First-principles data

LAK run on TaSbO5 (Pmc21) (remark: doubtful: it includes the strain energy of another functional's geometry) finished: formation energy = -2.4 eV per atom
rSCAN run on LiCuGa2Se4 (I-42m) (remark: doubtful: it includes the strain energy of another functional's geometry) finished: formation energy = -0.8 eV per atom
DFT (r2SCAN) run on Sr2HFCl2 (P-4m2), Br substituting for Cl, 1 in 16 finished: substitution energy E_sub = 0.5 eV
hybrid DFT (HSE06) run on In2Al4N5As (P3m1), Cd-for-In substitution (site 1 of 2), 1 of 6 replaced finished: calculated HOMO-LUMO gap = 0.000 eV
HSEsol run on RuFeIr3 (C2/m) finished: electronic DOS in a window of about ±0.2 eV centered on the Fermi energy = 0.608 states/eV per atom, spin polarization P close to the Fermi level = -2.24 %, maximum spin magnetic moment on a single atom = 3.419 μB
DFT (PBEsol) run on Ni6SiS2 (I4mm), (100) surface, 3.5 Å thin film finished: electronic DOS in a window of about ±0.2 eV centered on the Fermi energy = 1.118 states/eV per atom
r²SCAN+D3(BJ) run on W3Mo2S10 (Cm) finished: mean atomic volume = 18 Å³/atom
DFT (r2SCAN) run on Ba3Pd2Zn4 (C2/m), Ni-for-Zn substitution (next to 1 Pd and 2 Zn), 1 of 12 replaced finished: substitution energy E_sub = 0.5 eV
HSE06+D3(BJ) run on HfPt4Se9Te (P3m1), neutral Pt vacancy (site 4 of 4), 45-atom cell finished: electronic DOS in a window of about ±0.4 eV centered on the Fermi energy = 0.230 states/eV per atom
OFR2 run on TiCoP (Pnma) finished: electronic DOS in a window of about ±0.4 eV centered on the Fermi energy = 0.461 states/eV per atom
DFT (r2SCAN) run on Fe2Ir (Cmcm), (001) surface, 8.0 Å thin film (remark: not the ground state) finished: electronic DOS in a window of about ±0.2 eV centered on the Fermi energy = 1.009 states/eV per atom, spin polarization P close to the Fermi level = -22.46 %, maximum spin magnetic moment on a single atom = 2.998 μB
EAM (force field) run on Fe2Ni3Cu (P4/mmm), (101) surface, 12.1 Å thin film finished: surface energy per unit area = 1.8 J/m2
HISS run on Co4GaAl3 (Pmmm), neutral Al vacancy (site 1 of 2), 32-atom cell finished: electronic DOS in a window of about ±0.4 eV centered on the Fermi energy = 0.139 states/eV per atom
DFT (PBEsol) run on Ca4Ag2Ga (R-3m), (10-11) surface, 8.8 Å thin film finished: work function φ = 2.8 eV
DFT (r2SCAN) run on La2Zn6SiGe (Amm2) finished: ρ_calc = 6.734 g/cm^3, average nearest-neighbor distance ⟨dNN⟩ = 2.634 Å, lattice parameter a = 5.958 Å, unit cell dimension b = 5.965 Å, unit-cell parameter c = 10.70 Å, mean Si–neighbor distance (5 nearest neighbors) = 2.532 Å
hybrid DFT (HSE06) run on Cd2Ge2P3As (C2) finished: calculated band gap Eg = 1.4 eV
rev-vdW-DF2 run on In2GaAs3 (Cmc2_1), (100) surface, 4.1 Å thin film finished: calculated band gap Eg = 1.8 eV
DFT (PBEsol) run on La2Cu5Au (Amm2) finished: mean atomic volume = 19 Å³/atom
DFT (LDA) run on ScHfZn2 (Fm-3m), (110) surface, 6.9 Å film finished: work function φ = 3.7 eV
DFT (PBEsol) run on InCr4CoSe8 (F-43m), neutral Co-on-Cr antisite defect, 28-atom host supercell, chemical potentials taken from the elemental phases finished: formation energy E_f = 0.6 eV
DFT (PBEsol) run on Fe4Pt3Ni (C2/m), Co-for-Pt substitution (next to 8 Fe, 2 Ni and 2 Pt), 16.7% Co substitution finished: electronic DOS in a window of about ±0.4 eV centered on the Fermi energy = 0.912 states/eV per atom, spin polarization P close to the Fermi level = -24.55 %, total spin magnetic moment of the cell = 26.23 μB, maximum spin magnetic moment on a single atom = 2.832 μB
HSEsol run on RuPt2NiAl4 (I4/mmm), Ag-for-Ni substitution, 1 of 4 replaced finished: electronic DOS in a window of about ±0.4 eV centered on the Fermi energy = 0.241 states/eV per atom
MS-PBEl run on MoOCl3 (C2), P-for-O substitution, 1 of 6 replaced (remark: doubtful: it includes the strain energy of another functional's geometry) finished: substitution energy E_sub = 4.0 eV
hybrid DFT (HSE06) run on Hf2RuSi2 (C2/m), (010) surface, 4.0 Å thin film finished: electronic DOS in a window of about ±0.2 eV centered on the Fermi energy = 0.499 states/eV per atom
DFT (PBEsol) run on rock-salt TiC finished: mean atomic volume = 10 Å³/atom [expt.: volume 10.13 Å³/atom (diffraction)]
hybrid DFT (HSE06) run on MgLa2N2 (I4/mmm) finished: electronic DOS in a window of about ±0.4 eV centered on the Fermi energy = 0.275 states/eV per atom
r²SCAN+rVV10 run on Fe2CoPt (I-4m2), neutral Fe-on-Pt antisite defect, cell size N_atoms = 36 finished: electronic DOS in a window of about ±0.4 eV centered on the Fermi energy = 0.672 states/eV per atom, spin polarization P close to the Fermi level = -61.98 %, maximum spin magnetic moment on a single atom = 3.180 μB
DFT (r2SCAN) run on NbIr5 (P2/m) finished: ΘD (elastic) = 440.3 K
PET-MAD-S 1.6 (machine-learned potential) run on TiV3C2P2 (P3m1) finished: elastic modulus C44 = 201.1 GPa, νH = 0.218, isotropic aggregate VP = 8.821 km/s, transverse elastic wave velocity in the polycrystal = 5.298 km/s, ΘD (elastic) = 775.0 K
r²SCAN+SOC run on AgIn (P6/mmm), (10-10) surface, 13.1 Å film (remark: doubtful: it includes the strain energy of another functional's geometry) finished: surface energy per unit area = 0.5 J/m2
vdW-DF3-opt2 run on CaCuSn (P-62m), (10-10) surface, 6.4 Å thin film finished: calculated band gap Eg = 0.0 eV
DFT (PBEsol) run on Cu3AsS4 (I-42m), Pd-for-Cu substitution (site 1 of 2), 1 of 15 replaced finished: electronic DOS in a window of about ±0.4 eV centered on the Fermi energy = 0.321 states/eV per atom